Calculated properties

Within PBE0@PBE, monoclinic ordered Hf0.5Zr0.5O2 in Pc, no. 7 is found to have a theoretical smallest direct gap of 6.942 eV.
tetragonal Sr2SnTiO6 (strontium tin titanium oxide) in P4/mmm, no. 123 (at 3 GPa) was studied in GGA-PBEsol, where its theoretical smallest direct gap equals 3.111 eV.
Within PW91, tetragonal ZrO2 (zirconium oxide) in P42/nmc, no. 137 (at 7.5 GPa) is found to have a theoretical smallest direct gap of 4.048 eV. Experimentally, ZrO2 (tetragonal, P42/nmc) has a smallest direct gap of 5.87 eV (film, nanostructure, 5 nm layers in Al2O3 nanolaminate, Al2O3 absorption subtracted, optical transmission and reflection).
Within LDA, rock-salt SrTe in Fm-3m, no. 225 (+1.2% uniaxial strain along [001]) is found to have a theoretical smallest direct gap of 2.172 eV. Experiment gives unstrained SrTe (Fm-3m) a smallest direct gap of 3.6 eV (optical spectroscopy).